Calculated properties

B8 aluminum arsenide / DFT (LDA) / cell volume per atom 18 Å³ per atom [measured: AlAs (F-43m): volume 22.67 Å³/atom (diffraction)]
NbTi3 in #139 / DFT-r2SCAN / cell volume per atom 18 Å³ per atom
CdCo2P2 in #139 / DFT-PBEsol / cell volume per atom 13 Å³ per atom
Mg3Nb2O8 in #166 / r2SCAN+D3(BJ) / cell volume per atom 12 Å³ per atom
Rh2CoNi in #12 / DFT-r2SCAN / cell volume per atom 13 Å³ per atom
Ga2Al2Te5Se in #8 / HSE06+D3(BJ) / cell volume per atom 26 Å³ per atom
ScIn2AlN4 in #65, pressure: 6 GPa / MACE-MPA-0 (machine-learned potential) / cell volume per atom 11 Å³ per atom
CdSiN2 in #122, pressure: 10 GPa / PET-OMat-S (machine-learned potential) / cell volume per atom 11 Å³ per atom